Simulation summary

| formula | space group | case | theory | remark | result | lab value |
|---|---|---|---|---|---|---|
| Au₂BaSe₂ | No. 139 | - | WC | - | lowest Γ-point phonon frequency excluding acoustic modes (imaginary reported as negative) -31.63 cm^-1 | - |
| ordered ZnSn₀.₅Ge₀.₅O₃ | No. 146 | - | DFT-LDA | - | volume per atom 10.4 Å3/atom | - |
| CuFe₅Rh₄ | No. 83 | - | SCAN | - | net magnetic moment μ 2.02 Bohr magnetons per atom | - |
| AlGa₅P₆ | No. 8 | - | AM05 | doubtful: it includes the strain energy of another functional's geometry | formation energy per atom -0.43 eV atom⁻¹ | - |
| rock-salt InN | - | - | PW91 | - | volume per atom 13.1 Å3/atom | InN (P63mc): volume = 15.39 Å³/atom (diffraction) |
| PbTi2SnSe6 | P4/mmm | - | DFT (PBEsol) | - | volume per atom 23.9 Å3/atom | - |
| CLaLuO | No. 160 | under uniaxial strain of -1.5% in the [0001] direction | DFT (PBEsol) | - | strain energy per atom 1.928 meV atom⁻¹; σ (uniaxial, tension positive) -2.420 GPa | - |
| F₄KNaNi | No. 42 | biaxial ε_∥ = +2%, (110) plane | DFT (PBE) | - | net magnetic moment μ 0.00 Bohr magnetons per atom | - |
| AuTlO2 | P63/mmc | - | DFT (PBE) | doubtful | formation energy per atom -0.43 eV atom⁻¹ | - |
| AgCo | No. 59 | - | EAM (force field) | doubtful: it relaxed to a cell whose proportions differ from the given one's by over 8% | volume per atom 14.3 Å3/atom | - |
| GeSb₂Te₄ | No. 160 | +3% strain along [11̄00], no Poisson relaxation | rev-vdW-DF2 | - | average nearest-neighbor distance 3.001 angstrom; shortest bond length from Te to its first coordination sphere 2.861 angstrom; maximum first-shell Te–neighbour separation r_max 3.344 angstrom | - |
| tetragonal KNbO₃ | - | biaxial ε_∥ = +1.5%, (001) plane | HSE06@PBE | - | theoretical bandgap 3.41 eV | - |
| GaN₃ScY | No. 44 | at 15 GPa | GLLB-SC | - | theoretical bandgap 2.47 eV | - |
| GaN₂Y | No. 115 | - | SevenNet-0 (machine-learned potential) | - | arithmetic mean of the Voigt and Reuss shear moduli 34.65 GPa; modulus of elasticity (Hill average) 94.15 GPa; elastic stiffness c11 181.8 GPa; elastic stiffness c12 64.03 GPa; elastic stiffness c13 95.17 GPa; elastic stiffness c33 130.8 GPa | - |
| ordered Hf₀.₂₅Zr₀.₇₅Si | No. 6 | - | DFT (PBEsol) | - | electronic density of states near the Fermi level (within about 0.2 eV) 0.257 states/eV per atom | - |
| WSeTe | - | sheet, +1% uniaxial strain along a shortest lattice vector | PET-MAD-S 1.6 (machine-learned potential) | - | strain energy per atom 0.800 meV atom⁻¹; σ_2D (uniaxial, tensile positive) 0.748 N/m | - |
| C | No. 227 | biaxial ε_∥ = +1%, (001) plane | PBE+D3(BJ) | - | volume per atom 5.7 Å3/atom | unstrained C (Fd-3m): volume = 5.67 Å³/atom (323 K, diffraction) |
| AgB | No. 194 | - | r2SCAN+rVV10 | - | volume per atom 12.7 Å3/atom | - |
| hcp Ir | No. 194 | biaxial ε_∥ = +1%, (0001) plane | DFT (PBEsol) | doubtful | mean magnitude of the group velocity on the Fermi surface 5.086 10⁵ m/s; strain energy per atom 5.686 meV atom⁻¹ | - |
| ordered Ga₀.₅Al₀.₅Sb | No. 115 | - | revPBE+D3(BJ) | - | volume per atom 28.5 Å3/atom | - |
| CsRbPb2I6 | P4/mmm | - | DFT (PBEsol) | - | formation energy per atom -1.15 eV atom⁻¹ | - |
| orthorhombic NiSi | No. 62 | biaxial ε_∥ = -1.2%, (100) plane | PET-OMAD-S (machine-learned potential) | - | strain energy per atom 2.470 meV atom⁻¹; average of the two in-plane principal stresses (tension taken as positive) -2.773 GPa | - |
| BaO₆PbSnTi | No. 131 | - | DFT (PBE) | - | unit-cell parameter a 5.759 angstrom; cell length c 8.148 angstrom; density ρ 7.460 g cm⁻³; average nearest-neighbor distance 2.174 angstrom; shortest bond length from Ti to its first coordination sphere 1.985 angstrom; maximum first-shell Ti–neighbour separation r_max 1.986 angstrom | - |
| InPd | No. 221 | - | DFT (PBE) | - | volume per atom 18.0 Å3/atom | - |
| Ba₂NbO₆Sn | No. 123 | biaxial ε_∥ = +1.5%, (001) plane | DFT (PBE) | - | unit-cell parameter a 4.265 angstrom; cell length c 8.403 angstrom; density ρ 6.327 g cm⁻³; average nearest-neighbor distance 2.249 angstrom; shortest bond length from Nb to its first coordination sphere 1.951 angstrom; maximum first-shell Nb–neighbour separation r_max 2.132 angstrom | - |
| SrCaRu2O6 | I-42m | -1.5% uniaxial strain along [100] | DFT (PBE) | - | electronic density of states near the Fermi level (within about 0.2 eV) 0.448 states/eV per atom; spin polarization near the Fermi level -45.62 %; largest local spin magnetic moment μ_spin 1.334 μB; strain energy per atom 1.470 meV atom⁻¹; σ (uniaxial, tension positive) -2.481 GPa | - |
| cubic O₃Re | No. 221 | - | WC | - | volume per atom 13.3 Å3/atom | volume = 13.02 Å³/atom (diffraction) |
| Co₂IrPtSi₄ | No. 6 | - | r2SCAN meta-GGA | - | volume per atom 13.1 Å3/atom | - |
| ordered Sn₀.₂Si₀.₈C | No. 160 | biaxial ε_∥ = +1.5%, (0001) plane | DFT (PBEsol) | - | hole effective mass m_h* harmonically averaged over directions 0.614 m₀; strain energy per atom 7.703 meV atom⁻¹; average of the two in-plane principal stresses (tension taken as positive) 7.122 GPa | - |
| ordered Hg₀.₈Zn₀.₂Se | No. 160 | under uniaxial strain of +1% in the [0001] direction | DFT (PBEsol) | - | theoretical bandgap 0.00 eV | - |
| Li3Ag | P63/mmc | - | DFT (PBE) | - | volume per atom 17.0 Å3/atom | - |
| InGaSSe | - | sheet, +1% biaxial strain in its plane | DFT (PBE) | - | hole effective mass m_h* harmonically averaged over directions 2.768 m₀; strain energy per atom 1.209 meV atom⁻¹; average in-plane stress σ_2D (+ tensile, − compressive) 0.732 N/m | - |